Simulation summary

Crystal & Symmetry & Method & Mean atomic volume [Å3/atom] & lab value \\
\hline
OsC3O3Cl2 & P31 & PBE0 & 26.4 & - \\
LuTa$_3$Re$_3$Os & #166 & r2SCAN & 16.6 & - \\
RaNiC$_2$ & #129 & r2SCAN & 22.4 & - \\
KNa$_2$Li$_6$Sb$_3$ & #71 & r2SCAN & 21.0 & - \\
CuNi16IrO18 & P312 & r2SCAN+U & 9.3 & - \\
Li$_{10}$Ni$_9$Ta$_4$O$_{24}$ & #1 & r2SCAN & 9.2 & - \\
Ac$_4$Sb$_3$F$_3$ & #166 & r2SCAN & 28.5 & - \\
Hf6Pd2CuAl3 & R-3m & r2SCAN & 18.0 & - \\
BaRh$_2$Ge$_2$ & #139 & r2SCAN & 21.4 & - \\
barium hexathiohypodiphosphate (Ba$_2$P$_2$S$_6$) & #14 & r2SCAN+rVV10 & 25.5 & volume 25.44 Å³/atom (diffraction) \\
Tl$_2$Pd$_3$Se$_4$ & #69 & r2SCAN+rVV10 & 23.8 & - \\
aluminum orthoborate (AlBO$_3$) & #15 & r2SCAN+rVV10 & 7.5 & AlBO3 (R-3c): volume 7.91 Å³/atom (diffraction) \\